DFT results

GGA-PBEsol run on Ru₂Ir [P3̄m1] finished: C13 = 161.2 GPa, C33 = 747.6 GPa, C44 = 212.3 GPa, Drude plasma energy ħω_p averaged over directions = 9.298 eV, ab-plane unscreened plasma frequency = 9.903 eV, ω_p ∥ c = 7.952 eV
GGA-PBEsol run on Li₂CN₂ [I4/mmm], [001] axis strained uniaxially by -1% finished: C13 = 45.64 GPa, C33 = 133.9 GPa, C44 = 5.29 GPa, total energy per atom referenced to zero strain = 0.389 meV per atom, uniaxial stress (tension positive) = -0.949 GPa, ν_H = 0.376
GGA-PBEsol run on hcp Cd [P6₃/mmc] finished: C13 = 55.51 GPa, C33 = 59.55 GPa, C44 = 9.69 GPa, ν_H = 0.419, polycrystalline P-wave velocity = 2.875 km/s, shear sound speed (polycrystalline) = 1.074 km/s [measured: C13 39.9 GPa (hexagonal, single crystal, 300 K), C33 50.9 GPa (hexagonal, single crystal, 298 K), C44 18.5 GPa (hcp, single crystal), Poisson's ratio 0.3 (polycrystal, 295 K), longitudinal speed of sound 2800 m/s, or 2.8 km/s (typical value), transverse speed of sound 1.5 km/s (293 K, isotropic solid)]
GGA-PBEsol run on PdAuInSb [P3m1] finished: C13 = 84.14 GPa, C33 = 172.4 GPa, C44 = 47.53 GPa, Drude plasma energy ħω_p averaged over directions = 5.933 eV, ab-plane unscreened plasma frequency = 6.325 eV, ω_p ∥ c = 5.056 eV
GGA-PBEsol run on B11 ZrAg [P4/nmm] finished: C13 = 100.3 GPa, C33 = 163.2 GPa, C44 = 77.78 GPa, ν_H = 0.308, polycrystalline P-wave velocity = 4.752 km/s, shear sound speed (polycrystalline) = 2.502 km/s
GGA-PBEsol run on alpha-GeTe [R3m], -0.8% biaxial strain in the (0001) plane finished: C13 = 26.67 GPa, C33 = 56.86 GPa, C44 = 45.29 GPa, total energy per atom referenced to zero strain = 1.097 meV per atom, avg. in-plane stress (+ = tension) = -0.829 GPa, ν_H = 0.194 [measured: unstrained GeTe (rhombohedral, R3m): Poisson's ratio 0.25 (ceramic, 300 K, derived from ultrasonic sound velocities)]
LDA run on NiCu2Hg [P4/mmm] finished: C13 = 145.6 GPa, C33 = 227.3 GPa, C44 = 79.40 GPa, ν_H = 0.344, polycrystalline P-wave velocity = 4.523 km/s, shear sound speed (polycrystalline) = 2.208 km/s
r²SCAN run on IrCu [P6̄m2] finished: C13 = 153.8 GPa, C33 = 384.0 GPa, C44 = 59.57 GPa, Drude plasma energy ħω_p averaged over directions = 6.121 eV, ab-plane unscreened plasma frequency = 6.867 eV, ω_p ∥ c = 4.254 eV
GGA-PBE run on beta1-NiZn finished: C13 = 135.9 GPa, C33 = 176.4 GPa, C44 = 106.3 GPa, ν_H = 0.316, polycrystalline P-wave velocity = 5.232 km/s, shear sound speed (polycrystalline) = 2.713 km/s
GGA-PBEsol run on Mg₂ZnO₃ [I4/mmm], (001)-plane biaxial strain: +1.5% finished: C13 = 110.8 GPa, C33 = 302.7 GPa, C44 = 121.4 GPa, total energy per atom referenced to zero strain = 3.330 meV per atom, avg. in-plane stress (+ = tension) = 4.101 GPa, ν_H = 0.237
GGA-PBEsol run on ordered In₀.₂₅Sc₀.₂₅Al₀.₅N [R3̄m] finished: C13 = 93.39 GPa, C33 = 491.3 GPa, C44 = 132.9 GPa, ν_H = 0.229, polycrystalline P-wave velocity = 8.699 km/s, shear sound speed (polycrystalline) = 5.159 km/s
r²SCAN run on HfWSi [P3m1] finished: C13 = 141.0 GPa, C33 = 259.4 GPa, C44 = 88.96 GPa, Drude plasma energy ħω_p averaged over directions = 3.131 eV, ab-plane unscreened plasma frequency = 3.433 eV, ω_p ∥ c = 2.418 eV